{"compound": "SrSiAs2", "space_group": "I-42d", "method": "r²SCAN+rVV10", "net moment [μB per atom]": 0.00}
{"compound": "monoclinic Cr3Cs2S4", "space_group": "#8", "method": "r²SCAN+rVV10", "density [g/cm³]": 3.85, "cohesive energy [eV/atom]": 3.91}
{"compound": "fluorite-type PbF2", "method": "r2SCAN", "density [g/cm³]": 7.84, "cohesive energy [eV/atom]": 4.08, "expt.": "density 7.79 g/cm³ (fluorite, 300 K, X-ray density); PbF2 (phase not stated): cohesive energy 244.2 kcal/mol (experimental atomization energy per formula unit)"}
{"compound": "rhombohedral LuOCl", "space_group": "#166", "method": "HSE06", "net moment [μB per atom]": 0.00}
{"compound": "CsAgBr2", "space_group": "Cmcm", "method": "r2SCAN", "energy of formation [eV per atom]": -1.25}
{"compound": "cubic MnFe2Sb", "space_group": "#225", "method": "r2SCAN", "net moment [μB per atom]": 2.08}
{"compound": "rhombohedral Al3RuSm2", "space_group": "#166", "method": "PBE", "energy of formation [eV per atom]": -0.51}
{"compound": "tetragonal LaOI", "space_group": "#129", "method": "HSE06", "calculated least direct gap [eV]": 4.58, "expt.": "band gap 4.82 eV (powder, diffuse reflectance)"}
{"compound": "Hf5Zr4C", "space_group": "P-3m1", "method": "r2SCAN", "calculated band gap [eV]": 0.00}
{"compound": "trigonal MnNaTe2", "space_group": "#164", "method": "r2SCAN", "remark": "the magnetic order is undecided", "net moment [μB per atom]": 1.00}
{"compound": "trigonal Na5RbO3", "space_group": "#156", "method": "PBE", "bulk modulus [GPa]": 18}
{"compound": "α-CuI2O6", "method": "r²SCAN+rVV10", "largest atomic moment [μB]": 0.69, "magnetisation [T]": 0.00, "lead of parallel spins over the best other order [meV per magnetic atom]": -2}
{"compound": "tetragonal Co2YB2C", "space_group": "#139", "method": "PBE", "volume [Å³ per atom]": 10.7}
{"compound": "rhombohedral SnTi2SrO6", "space_group": "#160", "method": "HSE06", "calculated band gap [eV]": 2.57}
{"compound": "ceria (CeO2)", "space_group": "#225", "system": "non-spin-polarized", "method": "PBE", "volume [Å³ per atom]": 13.6, "expt.": "CeO2 (Fm-3m): volume 13.20 Å³/atom (diffraction)"}
{"compound": "hexagonal Al5RhLu3", "space_group": "#189", "method": "r2SCAN", "volume [Å³ per atom]": 19.3}
{"compound": "Nb2Mo2N3", "space_group": "R-3m", "system": "no spin", "method": "r2SCAN", "calculated band gap [eV]": 0.00}
{"compound": "cubic InPb3Te4", "space_group": "#225", "method": "HSE06", "calculated band gap [eV]": 0.24}
{"compound": "tetragonal Ga5Li2", "space_group": "#123", "method": "r2SCAN", "volume [Å³ per atom]": 16.5}
{"compound": "YAgSn", "space_group": "P63mc", "method": "r2SCAN", "energy of formation [eV per atom]": -0.67}
{"compound": "rhombohedral SnCs4Cl6", "space_group": "#167", "method": "r²SCAN+rVV10", "energy of formation [eV per atom]": -2.05}
{"compound": "MnPO4", "space_group": "C2/c", "method": "r²SCAN+U+rVV10", "volume [Å³ per atom]": 12.4}
{"compound": "orthorhombic ThY2Si3", "space_group": "#63", "method": "r2SCAN", "net moment [μB per atom]": 0.00}
{"compound": "triclinic TaSbO3", "space_group": "#2", "method": "HSE06", "calculated band gap [eV]": 2.05}
{"compound": "monoclinic Fe2Mn3Se6", "space_group": "#5", "method": "r2SCAN", "energy of formation [eV per atom]": -0.65}
{"compound": "orthorhombic HfI2", "space_group": "#31", "method": "HSE06", "net moment [μB per atom]": 0.00}
{"compound": "triclinic PdBeF6", "space_group": "#2", "method": "r2SCAN", "net moment [μB per atom]": 0.00}
{"compound": "Li5ReO6", "space_group": "C2/m", "method": "r²SCANh", "calculated band gap [eV]": 3.47}
{"compound": "orthorhombic SnNi3Si2", "space_group": "#36", "method": "LDA", "reflectance at 58.4 nm by TDDFT [%]": 8.2, "reflectance at 30.4 nm by TDDFT [%]": 0.41, "depth of absorption at 58.4 nm by TDDFT [nm]": 15.8, "depth of absorption at 30.4 nm by TDDFT [nm]": 23.0}
{"compound": "orthorhombic VCsO3", "space_group": "#74", "method": "r2SCAN", "energy of formation [eV per atom]": -2.52}
{"compound": "P2O5", "space_group": "Fdd2", "method": "PBE", "volume [Å³ per atom]": 13.7, "expt.": "volume 12.45 Å³/atom (diffraction)"}
{"compound": "Na2C3O7", "space_group": "C2", "method": "r2SCAN", "net moment [μB per atom]": 0.00}